1. B2 FeCo [Pm-3m]: phonons alone in PBEsol, with the spins held in order, at 300 K resistivity due to electron-phonon scattering at 300 K 2.44 μΩ-cm, phonon-limited electron mean free path at 300 K 59.9 nm; vs experiment: FeCo (phase not stated): resistivity = 7 μΩ cm (298 K)
2. SrCdSbH [P-3m1], element: Sr: PET-OMAD, harmonic, on a structure that the potential relaxed and DFT didn't minimum optical mode frequency at Γ from a machine-learning force field (MLFF, imaginary modes negative) 55 1/cm, ω_max(Γ) (MLIP, no LO-TO splitting) 1232 1/cm, phonon ω_min over cell-doubling q (ML potential, < 0 if imaginary) 16 1/cm, frequency of the most unstable phonon mode with a machine-learned interatomic potential (negative, or 0 if all modes are stable) 0 1/cm, phonon ω_max (MLIP) 1232 1/cm, MLIP-predicted mean phonon wavenumber 271 1/cm
3. GaSbH2Cl2 [Imm2]: r2SCAN+D4 calculated bandgap 2.54 eV
4. Zr2Ga [I4/mcm]: DFT-r2SCAN mass density 6.87 g/cm^3, total DOS at the Fermi energy 0.90 per eV per atom
5. MgIn2Se4 [R-3m]: HSE06+D3 calculated smallest direct gap 1.39 eV, mass density 5.19 g/cm^3, energy above the lowest-energy combination of other phases -7 meV per atom
6. RbTiF5 [C2/m]: HSE06, on the structure from r2SCAN, of the electrons alone, at long wavelengths n (HSE06) 1.489, Δn (HSE06) 0.040
7. CaTeBrF [P4/nmm]: r2SCAN+rVV10 total magnetic moment per atom 0.00 μB per atom
8. Zr7Nb [P-6m2]: DFT-r2SCAN formation energy per atom 0.09 eV/atom
9. 2H-Ge0.5Si0.5: r2SCAN+rVV10 average volume per atom 21.1 A^3/atom
10. Rb3YF6 [Fm-3m]: r2SCAN+rVV10 average volume per atom 21.4 A^3/atom; vs experiment: Rb3YF6 (I4/mmm): volume = 20.16 Å³/atom (diffraction)
11. Ir3Pt2Be3 [P4/mmm]: DFT-r2SCAN (remark: the magnetic order is undecided) largest atomic magnetic moment 0.36 Bohr magnetons, μ_0M_s 0.08 T, absolute value of the spin polarization at E_F 37 %, energy advantage of parallel spin alignment over the best alternative arrangement 1 meV per magnetic atom
12. TaNbO2I4 [Cm]: r2SCAN+rVV10 total magnetic moment per atom 0.00 μB per atom
13. corundum-type Mg4Ta2O9, gap: G0W0: the Bethe-Salpeter equation (on r2SCAN's bands) lowest singlet exciton binding energy from the Bethe–Salpeter equation 1.221 eV, energy difference ΔE between the first non-dark singlet state and the lowest singlet state 24 meV, exciton singlet–triplet splitting 149.5 meV
14. NaYGeSe4 [P21/m]: DFT-r2SCAN average volume per atom 26.5 A^3/atom
15. Li2BaAu [P-3m1]: DFT-r2SCAN mass density 5.18 g/cm^3, energy above the lowest-energy combination of other phases 33 meV per atom, cohesive energy per atom 2.54 eV/atom, total DOS at the Fermi energy 0.69 per eV per atom
16. Ca3GaN3 [Imm2]: DFT-HSE06 calculated smallest direct gap 2.00 eV
17. LaAc2Bi3Te2 [I4/mmm]: DFT-r2SCAN average volume per atom 36.5 A^3/atom
18. Ba2CuSbF2 [R3m]: an independent-particle absorption spectrum (r2SCAN+rVV10, shifted to HSE06's gap) birefringence at a wavelength of 589 nm 1.016, refractive index at a wavelength of 589 nm 3.24, calculated absorption onset relative to the band gap 0.17 eV
19. KY(CO3)2 [P312]: DFT-HSE06 calculated smallest direct gap 5.99 eV
20. YMoGe [P4/nmm]: DFT-r2SCAN total magnetic moment per atom 0.13 μB per atom
21. SrSnO3 [Imma]: DFT-r2SCAN conduction-band density of states effective mass 0.34 m0, minimum directional electron effective mass 0.30 m0, m*_e along the heaviest axis 0.37 m0, CB to CB+1 separation ΔE at the CBM k-point 3.85 eV, density of states effective mass of holes m_dh 4.75 m0, hole effective mass in the lightest direction 1.31 m0
22. PaSe [P-6m2]: DFT-r2SCAN formation energy per atom -1.20 eV/atom
23. Na2PdC2 [P-3m1]: DFT-r2SCAN ε(0) 10.6
24. BaInGe [P3m1]: DFT-PBEsol logarithmic average phonon frequency ω_log 7.1 meV, London magnetic penetration depth of the defect-free crystal 76 nm, ξ_0 (clean limit) 198 nm, superconducting gap anisotropy on the Fermi surface 40 %, λ⟨ω²⟩ 57 meV²